{"compound": "monoclinic YSc3Al2N6", "space_group": "P2/m", "method": "rVV10", "atomic volume [A^3/atom]": 11.4}
{"compound": "trigonal Cd3Be3Se5Te", "space_group": "P3m1", "method": "DFT-PBEsol", "atomic volume [A^3/atom]": 23.1}
{"compound": "trigonal MgZn5O6", "space_group": "P-3m1", "system": "pressure: 6 GPa", "method": "AM05+U", "atomic volume [A^3/atom]": 8.9}
{"compound": "Ta2V3C2N3", "space_group": "P-6m2", "method": "DFT-PBEsol", "atomic volume [A^3/atom]": 9.6}
{"compound": "tetragonal Mg2TaPt3", "space_group": "P4/mmm", "method": "hybrid DFT (HSE06)", "atomic volume [A^3/atom]": 15.7}
{"compound": "orthorhombic Rb2AuCl", "space_group": "Cmcm", "system": "under uniaxial strain of +1.2% in the [010] direction", "method": "DFT (r2SCAN)", "atomic volume [A^3/atom]": 36.9}
{"compound": "wurtzite MnTe", "space_group": "P63mc", "expt.": "MnTe (P63/mmc): volume 25.08 Å³/atom (diffraction)", "method": "hybrid DFT (HSE06)", "remark": "not the ground state", "atomic volume [A^3/atom]": 33.1}
{"compound": "zinc blende cadmium telluride", "expt.": "volume 34.01 Å³/atom (diffraction)", "method": "SCAN+rVV10", "atomic volume [A^3/atom]": 34.5}